Calculations on PdNa2C2 in P-3m1, trigonal (+2.4% biaxial strain in the (0001) plane, other dimensions held) with DFT (PBEsol) (remark: doubtful) yield a static dielectric constant of 13.2.
With DFT (PBEsol), we obtain for manganese bismuth in P63/mmc, hexagonal (+2.4% biaxial strain in the (0001) plane) a volume of 22.3 Å3/atom. Experiment gives unstrained MnBi (P63/mmc) a volume of 24.50 Å³/atom (diffraction).